Calculated properties

Pt8Al21 (space group I41/a), Co substituting for Pt (10-fold site), 1 in 16
functional: HSE
electronic density of states near the Fermi level (within about 0.4 eV): 0.174 states/eV per atom

tetragonal Pd12Ag3Cu (space group P4/mmm), neutral Ag_Pd defect (site 5 of 5), supercell size: 32 atoms
functional: r²SCAN
electronic density of states near the Fermi level (within about 0.4 eV): 0.851 states/eV per atom

NiAs-type AlAs (space group P63/mmc), Cu substituting for Al, 5.56% Cu
functional: HSE
electronic density of states near the Fermi level (within about 0.4 eV): 0.201 states/eV per atom

Ag4Cu5 (space group C2/m)
functional: GGA-PBEsol
electronic density of states near the Fermi level (within about 0.4 eV): 0.288 states/eV per atom

tetragonal HfPdZn4 (space group P4/mmm), neutral Pd_Zn defect (13-fold site), supercell size: 24 atoms
functional: HSE
electronic density of states near the Fermi level (within about 0.4 eV): 0.394 states/eV per atom

tetragonal NbRu3Al2 (space group P4/mmm), neutral v_Al defect, supercell size: 24 atoms
functional: vdW-DF2
electronic density of states near the Fermi level (within about 0.4 eV): 0.618 states/eV per atom

orthorhombic SrMg2In6 (space group Immm), neutral v_In defect (5-fold site), supercell size: 36 atoms
functional: HSE
remark: doubtful: a label or description may not fit the structure that was computed
electronic density of states near the Fermi level (within about 0.4 eV): 0.332 states/eV per atom

monoclinic Ca3Mg3In8 (space group C2/m), neutral Ca_i defect, supercell size: 28 atoms
functional: HLE17
electronic density of states near the Fermi level (within about 0.4 eV): 0.420 states/eV per atom

monoclinic Mg6FePd5In2 (space group C2/m), middle one of the dopant pairs
functional: r²SCAN
electronic density of states near the Fermi level (within about 0.4 eV): 0.369 states/eV per atom
near-EF spin polarization: -5.38 %
M_tot per cell: 5.17 μ_B
maximum spin magnetic moment on a single atom: 2.811 μ_B
pair binding energy (negative = bound): -0.054 eV

monoclinic Lu4PdAuCu2 (space group Pm)
functional: HSE
electronic density of states near the Fermi level (within about 0.4 eV): 0.527 states/eV per atom
mixing energy relative to Lu2AuCu and Lu2PdCu in the Pmc21 structure: 1.312 meV per atom

monoclinic Zr2Ta2NbFe (space group C2/m)
functional: HSE
electronic density of states near the Fermi level (within about 0.4 eV): 0.562 states/eV per atom

cubic RuPdAs (space group F-43m), Ge_As defect, 1 of 16 replaced
functional: HISS
electronic density of states near the Fermi level (within about 0.4 eV): 0.335 states/eV per atom

cubic Ag7In (space group Fm-3m), Al_In defect, 1 of 4 replaced
functional: HSE
electronic density of states near the Fermi level (within about 0.4 eV): 0.202 states/eV per atom

orthorhombic ScCuB (space group Cmcm), neutral v_Sc defect, supercell size: 30 atoms
functional: GGA-PBEsol
electronic density of states near the Fermi level (within about 0.4 eV): 0.425 states/eV per atom

orthorhombic LuHf2In5 (space group Cmmm)
functional: HSE12+SOC
electronic density of states near the Fermi level (within about 0.4 eV): 0.455 states/eV per atom
mixing energy relative to Lu3In5 and Hf3In5 in the Cmmm structure: 71.00 meV per atom

triclinic HfVPd3Te10 (space group P1), neutral Va_Te defect (site 5 of 10), supercell size: 30 atoms
functional: DFT-LDA
electronic density of states near the Fermi level (within about 0.4 eV): 0.528 states/eV per atom
near-EF spin polarization: 10.05 %
M_tot per cell: 1.128 μ_B
maximum spin magnetic moment on a single atom: 0.790 μ_B

triclinic In3GaNAs3 (space group P1)
functional: AM05
electronic density of states near the Fermi level (within about 0.4 eV): 0.100 states/eV per atom

trigonal Pd7Cu4Ga (space group P-3m1), Pt_Pd defect (next to 6 Cu and 8 Pd), 1 of 21 replaced
functional: GGA-PBEsol
remark: doubtful: the average over energy may be far from the value at the Fermi level itself, and can even change the other way
electronic density of states near the Fermi level (within about 0.4 eV): 0.695 states/eV per atom

LaZn3In (space group C2/m), Mg substituting for Zn (4-fold site), 1 in 18
functional: HSE
electronic density of states near the Fermi level (within about 0.4 eV): 0.378 states/eV per atom

trigonal Ni2ZnAl2 (space group P-3m1)
functional: DFT-LDA
electronic density of states near the Fermi level (within about 0.4 eV): 0.425 states/eV per atom

trigonal Ru2Co3 (space group P3m1)
functional: v2-sregTM
electronic density of states near the Fermi level (within about 0.4 eV): 1.057 states/eV per atom
near-EF spin polarization: -30.92 %
maximum spin magnetic moment on a single atom: 1.761 μ_B

trigonal V4Au2CN (space group P-3m1), O_C defect, 1 of 4 replaced
functional: r²SCAN
electronic density of states near the Fermi level (within about 0.4 eV): 0.663 states/eV per atom

orthorhombic ZrRhPdAu (space group Pmmm), neutral v_Pd defect, supercell size: 32 atoms
functional: HSE
remark: doubtful: the average over energy may be far from the value at the Fermi level itself, and can even change the other way
electronic density of states near the Fermi level (within about 0.4 eV): 0.285 states/eV per atom

cubic palladium diselenide, Sn_Pd defect, 1 of 8 replaced
functional: mBEEF
electronic density of states near the Fermi level (within about 0.4 eV): 0.556 states/eV per atom

Ti3GaN2 (space group P63/mmc), C substituting for N, 1 in 16
functional: OFR2
electronic density of states near the Fermi level (within about 0.4 eV): 0.480 states/eV per atom

tetragonal MgMnSn (space group P4/nmm), Cd_Mg defect, 1 of 8 replaced
functional: GGA-PBEsol
electronic density of states near the Fermi level (within about 0.4 eV): 0.649 states/eV per atom
near-EF spin polarization: -22.49 %
M_tot per cell: 18.59 μ_B
maximum spin magnetic moment on a single atom: 2.507 μ_B

hexagonal CaAu2Al (space group P63/mmc), Ni_Au defect, 6.25% Ni doping
functional: r²SCAN
electronic density of states near the Fermi level (within about 0.4 eV): 0.386 states/eV per atom

hexagonal ZrTiCSe (space group P63mc), neutral Ti_i defect, supercell size: 32 atoms
functional: DFT-LDA
electronic density of states near the Fermi level (within about 0.4 eV): 0.411 states/eV per atom

rhombohedral ZrNb3C3 (space group R3m), neutral v_Zr defect, supercell size: 28 atoms
functional: r2SCAN-L
electronic density of states near the Fermi level (within about 0.4 eV): 0.533 states/eV per atom

Heusler MnRu2Sb
functional: LDA (VWN)
electronic density of states near the Fermi level (within about 0.4 eV): 0.589 states/eV per atom
near-EF spin polarization: 87.12 %
maximum spin magnetic moment on a single atom: 3.432 μ_B
lab value: ordered moment = 4.4 μB (for Mn, neutron diffraction)

In2AsSb (space group P4/nmm), Si substituting for As, 1 in 8
functional: r2SCAN+D3(BJ)-ATM
electronic density of states near the Fermi level (within about 0.4 eV): 0.352 states/eV per atom

B2 PdCu (space group Pm-3m)
functional: PBEsol+SOC
electronic density of states near the Fermi level (within about 0.4 eV): 1.117 states/eV per atom